{"compound": "ordered Ge0.25Si0.75O2", "space_group": "No. 71", "system": "ε_biax = +3% in the (010) plane", "method": "HSE06@PBE", "computed smallest direct gap [eV]": 4.907}
{"compound": "N4NbTi3", "space_group": "No. 123", "system": "+2.4% strain applied along the [110] axis", "method": "r2SCAN", "near-Fermi-level density of states (DOS, window half-width ≈ 0.2 eV) [states/eV per atom]": 0.433, "tension-positive uniaxial stress [GPa]": 12.19}
{"compound": "LiSnO3", "space_group": "P4mm", "method": "PBEsol", "a-axis length [angstrom]": 4.046, "unit cell dimension c [angstrom]": 4.061, "mass per unit volume [g/cc]": 4.337, "average nearest-neighbor distance [angstrom]": 2.033}
{"compound": "SnMgO2", "space_group": "P4mm", "method": "SCAN", "remark": "doubtful", "directional harmonic mean hole mass ⟨1/mh*⟩⁻¹ [m₀]": 1.611}
{"compound": "ordered CdS0.6Se0.4", "space_group": "No. 160", "method": "r2SCAN", "directional harmonic mean hole mass ⟨1/mh*⟩⁻¹ [m₀]": 0.364}
{"compound": "ordered In0.75Ga0.25P0.25As0.75", "space_group": "No. 160", "system": "+1.5% strain applied along the [11-20] axis", "method": "GFN1-xTB (tight binding)", "energy relative to the unstrained structure [meV atom⁻¹]": 0.856, "tension-positive uniaxial stress [GPa]": 0.715}
{"compound": "O4SiTi", "space_group": "No. 82", "system": "ε_biax = +1% in the (110) plane", "method": "PBE", "a-axis length [angstrom]": 5.608, "unit cell dimension c [angstrom]": 8.030, "mass per unit volume [g/cc]": 1.841, "average nearest-neighbor distance [angstrom]": 1.665, "min. Ti–1NN distance [angstrom]": 1.813, "largest Ti–ligand distance in the first coordination shell [angstrom]": 1.813}
{"compound": "FeO6Sr2Ta", "space_group": "No. 123", "system": "-0.8% strain applied along the [100] axis", "method": "PBEsol", "magnetic moment per atom [μB per atom]": 0.35}
{"compound": "MoS4Sn", "space_group": "No. 74", "system": "at 1 GPa", "method": "PBEsol", "a-axis length [angstrom]": 6.521, "lattice parameter b [angstrom]": 7.437, "unit cell dimension c [angstrom]": 10.50, "mass per unit volume [g/cc]": 4.474, "average nearest-neighbor distance [angstrom]": 2.424, "min. Mo–1NN distance [angstrom]": 2.374}
{"compound": "BiScTe3", "system": "sheet", "method": "HSE03", "computed E_gap [eV]": 1.73}
{"compound": "Li2BiF5", "space_group": "I4/m", "method": "SevenNet-l3i5+D3(BJ) (machine-learned potential)", "ΔEf [eV atom⁻¹]": -2.71}
{"compound": "alpha-CoO4S", "system": "FM spin arrangement", "method": "PBE", "volume [Å3/atom]": 11.6, "expt.": "CoO4S (Pnma): volume = 11.45 Å³/atom (diffraction)"}
{"compound": "Co2Fe", "space_group": "No. 164", "method": "PBEsol", "volume [Å3/atom]": 10.7}
{"compound": "β-GaSe", "method": "LDA", "remark": "without LO-TO splitting", "highest Γ-point phonon frequency [cm-1]": 313, "expt.": "highest zone-centre phonon = 306.4 cm⁻¹ (hexagonal layered (beta), single crystal, Raman scattering)"}
{"compound": "B2Ho", "space_group": "No. 191", "system": "ε_biax = +1% in the (0001) plane", "method": "WC", "remark": "doubtful", "near-Fermi-level density of states (DOS, window half-width ≈ 0.2 eV) [states/eV per atom]": 4.729, "spin polarization near the Fermi level [%]": -92.74}
{"compound": "ordered NbNiGe0.5Si1.5", "space_group": "No. 6", "method": "SevenNet-l3i5 (machine-learned potential)", "remark": "doubtful: it relaxed to a cell whose proportions differ from the given one's by over 8%", "bulk elastic modulus [GPa]": 140}
{"compound": "Al2GaIn3Sb6", "space_group": "No. 8", "method": "PBEsol", "a-axis length [angstrom]": 14.86, "lattice parameter b [angstrom]": 4.484, "unit cell dimension c [angstrom]": 12.65, "mass per unit volume [g/cc]": 5.220, "average nearest-neighbor distance [angstrom]": 2.700, "β (conventional cell) [°]": 115.2}
{"compound": "BeGeP2", "space_group": "No. 156", "system": "in the BeGeAs2 lattice", "method": "PBEsol", "average nearest-neighbor distance [angstrom]": 2.304, "P-site bond length averaged over the 4 nearest neighbours [angstrom]": 2.350}
{"compound": "Be2CaN2", "space_group": "No. 164", "method": "rSCAN", "computed E_gap [eV]": 2.36}
{"compound": "NaMgSb", "space_group": "P4/nmm", "method": "PBE", "c33 [GPa]": 50.42, "c44 [GPa]": 13.07, "Poisson's ratio (Hill)": 0.260, "longitudinal acoustic velocity (polycrystalline average) [km/s]": 3.784, "transverse wave speed cT in a polycrystalline solid [km/s]": 2.157, "ΘD (elastic) [K]": 235.5}
{"compound": "LaLuO3", "space_group": "P3m1", "method": "PBEsol", "remark": "without LO-TO splitting", "highest Γ-point phonon frequency [cm-1]": 528}
{"compound": "FeNiPt", "space_group": "No. 156", "system": "ε_biax = +3% in the (0001) plane", "method": "EAM (force field)", "energy relative to the unstrained structure [meV atom⁻¹]": 19.99, "average in-plane stress (tensile positive) [GPa]": 8.348}
{"compound": "In2O7SiSn", "space_group": "No. 8", "method": "SevenNet-l3i5 (machine-learned potential)", "remark": "without LO-TO splitting", "highest Γ-point phonon frequency [cm-1]": 1012}
{"compound": "CdF4In2", "space_group": "No. 139", "method": "CHGNet 0.3.0 (machine-learned potential)", "remark": "without LO-TO splitting", "highest Γ-point phonon frequency [cm-1]": 270}
{"compound": "LuTaO4", "space_group": "P-4m2", "method": "PBEsol", "lowest zone-center optical phonon frequency (negative if imaginary) [cm-1]": -151.2, "mean electronic dielectric constant ε∞": 5.984, "orientationally averaged refractive index in the long-wavelength limit": 2.446, "refractive index difference ne − no": -0.267, "expt.": "LuTaO4 (M'-type fergusonite, P2/a, P2/c): electronic permittivity = 4.18 (ceramic, 300 K, infrared reflectivity fit)"}
{"compound": "SiZr", "space_group": "No. 225", "method": "PET-OMat-S (machine-learned potential)", "bulk elastic modulus [GPa]": 109}
{"compound": "Y3AlO6", "space_group": "R3", "method": "r2SCAN", "lowest zone-center optical phonon frequency (negative if imaginary) [cm-1]": 162.0}
{"compound": "InLi2Sn", "space_group": "No. 225", "system": "at 4 GPa", "method": "PBEsol", "lowest zone-center optical phonon frequency (negative if imaginary) [cm-1]": 97.83}
{"compound": "Pd3Ni3GeSi2", "space_group": "Pm", "system": "+3% uniaxial strain along [100]", "method": "PBEsol", "near-Fermi-level density of states (DOS, window half-width ≈ 0.2 eV) [states/eV per atom]": 0.246, "energy relative to the unstrained structure [meV atom⁻¹]": 4.221, "tension-positive uniaxial stress [GPa]": 3.310}
{"compound": "AlAuTe2", "space_group": "No. 164", "method": "PBEsol", "near-Fermi-level density of states (DOS, window half-width ≈ 0.2 eV) [states/eV per atom]": 0.358, "mean magnitude of the group velocity on the Fermi surface [10⁵ m/s]": 6.931}
{"compound": "half-Heusler CoSbTi", "space_group": "No. 216", "system": "ε_biax = -3% in the (111) plane", "method": "PET-OMAD-S (machine-learned potential)", "volume [Å3/atom]": 15.9}
{"compound": "Si2Sr", "space_group": "No. 139", "method": "MACE-MPA-0 (machine-learned potential)", "remark": "without LO-TO splitting", "highest Γ-point phonon frequency [cm-1]": 492}